First-principles data

When NiVO4 (C2/m) is calculated with CHGNet 0.3.0 (machine-learned potential), the atomic volume is 11.8 Å³/atom. We ran MACE-MPA-0 (machine-learned potential) on As1 Hf1 P1 Zr1 (P-3m1) and found that its atomic volume is 19.2 Å³/atom. We ran PBEsol on CdS (cadmium sulfide) (R3m) and found that its atomic volume is 24.7 Å³/atom. Measurements on CdS (F-43m) find a volume of 24.81 Å³/atom (diffraction). When Ni2 Sc5 Y1 Zn4 (C2/m) is calculated with MACE-MPA-0 (machine-learned potential), the atomic volume is 18.4 Å³/atom. We ran PBEsol on YSeF (yttrium fluoroselenide) (P63/mmc) and found that its atomic volume is 20.9 Å³/atom. Experimentally, YSeF (Pnma) has a volume of 21.28 Å³/atom (diffraction). When Cu4 Pt3 (R3m) is calculated with MEAM (force field), the atomic volume is 13.5 Å³/atom. We ran AM05 on Ca6 Sn1 Zn5 (Immm) and found that its atomic volume is 24.1 Å³/atom. When NbVCrCo (I4/mmm) is calculated with r2SCAN+rVV10 (remark: doubtful), the atomic volume is 13.4 Å³/atom. When Ca2 Ge1 S4 (Fddd) is calculated with r2SCAN, the atomic volume is 25.1 Å³/atom. We ran OFR2 on Cs2Ga2AsPO (Cm) and found that its atomic volume is 25.1 Å³/atom. When Pt4Cu3Al3 (P3m1) is calculated with PET-OMat-S (machine-learned potential), the atomic volume is 15.8 Å³/atom. When W (Im-3m) is calculated with HSE06, the atomic volume is 15.8 Å³/atom. Measurements on it find a volume of 15.85 Å³/atom (298 K, diffraction). When Ti2Ta2Co4Al5Ni3 (Cm) is calculated with EAM (force field), the atomic volume is 14.3 Å³/atom. When CaMoO4 (P4/nbm) is calculated with MACE-MPA-0+D3(BJ) (machine-learned potential), the atomic volume is 13.1 Å³/atom. As measured, CaMoO4 (I41/a) has a volume of 12.99 Å³/atom (298 K, diffraction). When Hg3 N2 V12 Zn1 (I4mm) is calculated with r2SCAN, the atomic volume is 13.3 Å³/atom. When Al6 Sc2 Zr1 (P6/mmm) is calculated with r2SCAN, the atomic volume is 18.1 Å³/atom. When Co4 Pd3 (Immm) is calculated with MEAM (force field) (remark: doubtful: it relaxed to a cell whose proportions differ from the given one's by over 8%), the atomic volume is 12.8 Å³/atom. We ran r2SCAN-L on SrNi2Mg3 (P6/mmm) and found that its atomic volume is 20.4 Å³/atom. We ran PBEsol on NaCaTa2N4 (P2/m) and found that its atomic volume is 11.7 Å³/atom. When Bi4 Te3 (C2/m) is calculated with SG4, the atomic volume is 33.3 Å³/atom. Experimentally, Bi4 Te3 (R-3m) has a volume of 34.22 Å³/atom (diffraction). When Au2 Y1 Zn5 (C2/m) is calculated with PBEsol, the atomic volume is 17.3 Å³/atom. We ran BEEF-vdW on Cr5 Mo1 V1 (P21/m) and found that its atomic volume is 12.5 Å³/atom. We ran PBEsol on HfPt2 (I4/mmm) and found that its atomic volume is 16.9 Å³/atom. We ran PET-OMat-S (machine-learned potential) on Ag3Cu (R-3m) and found that its atomic volume is 16.4 Å³/atom.